First-principles data

In the lab, Os (P63/mmc) shows a resistivity of 9.5 μΩ cm (hcp, 273 K). With r²SCAN, we obtain for Os (space group P63/mmc) a phonon-limited resistivity at 300 K of 7.3 μΩ cm.

In the lab, Na (bcc, Im-3m) shows a resistivity of 4.76 μΩ cm. With r²SCAN, we obtain for fcc sodium a phonon-limited resistivity at 300 K of 2.8 μΩ cm.

Calculations on L12 Ni₃Ge (uniaxial [111] strain of +2.4%, laterally clamped) with GGA-PBEsol (remark: doubtful) yield a phonon-limited resistivity at 300 K of 40.4 μΩ cm.

Experiment gives AlTi2C (P63/mmc) a resistivity of 36 μΩ cm (295 K). With r²SCAN, we obtain for AlTi₂C MAX phase (space group P6₃/mmc, #194) a phonon-limited resistivity at 300 K of 11.1 μΩ cm.

In the lab, unstrained YIn3 (Pm-3m) shows a resistivity of 8 μΩ cm (single crystal, 295 K, four-wire resistance). With r²SCAN, we obtain for AuCu3-type YIn3 (space group Pm-3m) (on the lattice of YSn3) a phonon-limited resistivity at 300 K of 15.7 μΩ cm.

As measured, Ti2AlN (MAX phase, P63/mmc) at ambient pressure has a resistivity of 35.002 μΩ cm (polycrystal, conductivity of a pellet). With GGA-PBEsol, we obtain for Ti2AlN (space group P63/mmc) (at 5 GPa) a phonon-limited resistivity at 300 K of 16.3 μΩ cm.

Calculations on CdCa (space group Pm-3m, #221) (using the SrCd cell parameters) with r²SCAN yield a phonon-limited resistivity at 300 K of 16.5 μΩ cm.

In experiments on Li (Im-3m), the resistivity is 8.47 μΩ cm (273 K, printed as conductivity). Calculations on hcp lithium (space group P6₃/mmc, #194) with r²SCAN yield a phonon-limited resistivity at 300 K of 9.1 μΩ cm.

Experimentally, unstrained RuO2 (rutile, P42/mnm) has a resistivity of 35.2 μΩ cm (300 K). With GGA-PBEsol, we obtain for rutile ruthenium dioxide (uniaxial strain ε = +0.75% along [110]) a phonon-limited resistivity at 300 K of 42.9 μΩ cm.

Experiment gives unstrained In (face-centered tetragonal, I4/mmm) a resistivity of 8.37 μΩ cm (273 K). Calculations on body-centered tetragonal indium (+0.5% isotropic strain within the (001) plane) with GGA-PBEsol yield a phonon-limited resistivity at 300 K of 8.0 μΩ cm.

With r²SCAN, we obtain for WZrN (space group P3m1, #156) a phonon-limited resistivity at 300 K of 24.4 μΩ cm.

With GGA-PBEsol, we obtain for ordered Ta₀.₅Nb₀.₅P (space group P-6m2, #187) (remark: doubtful) a phonon-limited resistivity at 300 K of 19.5 μΩ cm.